Simulation summary

1. Nb3Se2Te4 [P3m1]: PBE+D3(BJ) formation enthalpy -0.55 eV/atom
2. Ba2InSbO6 [P4/mmm]: DFT-PBEsol lattice parameter a 4.134 angstrom, c-axis lattice parameter 8.396 angstrom, mass density 7.026 g cm⁻³, average nearest-neighbor distance ⟨dNN⟩ 2.185 angstrom; vs measured: Ba2InSbO6 (tetragonal): density 7.33 g/cm³
3. BiAlO₃ (bismuth aluminum oxide) [No. 160], uniaxial [112̄0] strain of +1.5%: PW91 conduction-band effective mass 0.32 mₑ
4. HgZnS2 [P63mc], +0.75% uniaxial strain along [1-100]: DFT-PBE calculated lowest direct bandgap 0.333 eV
5. SnGe₃ (tin germanide) [No. 186], biaxially strained by -0.5% in the (0001) plane: GFN1-xTB (tight binding) (remark: without LO-TO splitting) top zone-centre optical mode 246 cm⁻¹
6. RbBr [Pm-3m], +4.5% shear strain between [001] and [110]: DFT (LDA) lowest optical phonon frequency at Γ (imaginary shown as negative) 77.06 cm⁻¹, average high-frequency dielectric constant 3.172, mean long-wavelength refractive index 1.781; vs measured: unstrained RbBr (Fm-3m): electronic permittivity 2.34 (298 K), refractive index 1.532 (at 2000 nm)
7. FeNiB2 [Imma]: MS2 (remark: doubtful: it includes the strain energy of another functional's geometry) configurational energy (I4̄m2 ordering taken as zero) 19.88 meV atom⁻¹
8. CaGa2Se4 [I-4]: DFT-PBEsol volume 25.5 A^3/atom; vs measured: CaGa2Se4 (Fddd): volume 25.00 Å³/atom (diffraction)
9. Al2PAs [P3m1]: PET-OMAD-S (machine-learned potential) volume 21.6 A^3/atom
10. KTaO₃ (potassium tantalate) [No. 221]: DFT (LDA) (remark: without LO-TO splitting) top zone-centre optical mode 564 cm⁻¹; vs measured: highest zone-centre phonon 546 cm⁻¹ (single crystal, 300 K, hyper-Raman scattering)
11. delta2-molybdenum mononitride: LAK near-Fermi-level density of states (DOS, window half-width ≈ 0.2 eV) 0.453 states/eV per atom, mean Fermi velocity ⟨vF⟩ 7.140 10⁵ m/s
12. Ta₂O₅ (tantalum pentoxide) [No. 12], uniaxial [010] strain of +1.6%: DFT-PBE calculated band gap Eg 3.16 eV; vs measured: unstrained Ta2O5 (phase not stated): band gap 3.9 eV
13. YScAl2N4 [Cm]: SevenNet-0 (machine-learned potential) (remark: without LO-TO splitting) top zone-centre optical mode 695 cm⁻¹
14. Cd₂SSe [No. 115], P4̄m2 chemical order, 67% hetero-pairs: DFT (LDA) volume 25.9 A^3/atom
15. VWN2Se2 [P4/mmm], +3% biaxial strain in the (001) plane: PBE+D3(BJ) strain along the (001) plane normal -1.282 %
16. NaLiAg2In4S8 [C2], +1.5% biaxial strain in the (001) plane: CHGNet 0.3.0+D3(BJ) (machine-learned potential) E(ε) − E(0) 0.478 meV atom⁻¹, mean in-plane normal stress in the tension-positive convention 0.189 GPa
17. Fe2CoNiB4 [Pm]: DFT-PBE formation enthalpy -0.36 eV/atom
18. HfTiN2 [P4/mmm]: DFT (LDA) DOS at EF 0.385 states/eV per atom, mean Fermi velocity ⟨vF⟩ 7.798 10⁵ m/s, VRH shear modulus G 190.2 GPa, Hill-averaged Young's modulus 473.1 GPa, elastic stiffness c11 553.8 GPa, elastic stiffness c12 238.1 GPa
19. YScAlN₃ (yttrium scandium aluminum nitride) [No. 156], uniaxial [11̄00] strain of -1.2%: GW (G0W0 from LDA) calculated band gap Eg 1.10 eV
20. LiAsF₆ (lithium hexafluoroarsenate) [No. 148]: GLLB-SC calculated lowest direct bandgap 8.645 eV
21. Zn₄S₃Se [No. 156]: DFT-r2SCAN calculated band gap Eg 2.17 eV
22. W-Nb compound WNb [No. 65], lattice fixed to that of WMo: DFT-PBE calculated band gap Eg 0.00 eV
23. CoIrGeSi [No. 31]: MACE-MPA-0 (machine-learned potential) (remark: doubtful: it relaxed to a cell whose proportions differ from the given one's by over 8%) volume 14.0 A^3/atom
24. SnSSe [No. 156], biaxially strained by -1.6% in the (0001) plane: r2SCANh calculated band gap Eg 1.04 eV; vs measured: SnSSe (alloy, P-3m1): band gap 1.59 eV (nanostructure, diffuse reflectance)